- Fe6Mn in C2/m: DFT (r2SCAN) (remark: not the ground state) density of states within about 0.2 eV of the Fermi level 0.981 states/eV per atom, spin polarisation near the Fermi level -22.29 %, largest spin moment on one atom 2.574 μB
- SiO2 in Ama2, at 4 GPa: mBJ electron effective mass 0.62 electron masses; vs lab value: SiO2 (amorphous): electron mass = 0.5 m_e (film, tunnelling effective mass, thermally grown thin oxide, Fowler-Nordheim tunnelling)
- ordered Mo0.375W0.625 in Im-3m: r2SCAN+D3(BJ)-ATM volume 16 Å³ per atom
- Al3Cu8CoTi4 in P4/mmm, +1.6% biaxial strain parallel to (001), zero out-of-plane strain: DFT (r2SCAN) magnetic moment 0.3 μB per atom
- antiperovskite Sc3InN in Pm-3m, at 3 GPa: DFT-LDA density of states within about 0.2 eV of the Fermi level 0.464 states/eV per atom
- GeSi5N8 in F-43m: GFN1-xTB (tight binding) calculated smallest direct gap 3.726 eV
- TiSc2C2 in C2/m: DFT (PBEsol) volume 14 Å³ per atom
- ordered SnCd1.5Hg1.5SeTe3 in P1: MACE-MPA-0 (machine-learned potential) bulk modulus 22 GPa
- Al2ZnCuY in I4mm: DFT (PBEsol) volume 17 Å³ per atom
- InAs in Pa-3: DFT (r2SCAN) bulk modulus 56 GPa; vs lab value: InAs (F-43m): bulk modulus = 57.9 GPa (from measured elastic constants)
- BaIrIn2 in Cmcm, at 3 GPa: MACE-MPA-0 (machine-learned potential) volume 25 Å³ per atom; vs lab value: BaIrIn2 (Cmcm) at ambient pressure: volume = 25.71 Å³/atom (diffraction)
- ordered Mg0.25Zn0.25Hg0.5Te in I-42m: MGGAC hole mass (harmonic mean over directions) 0.286 m_e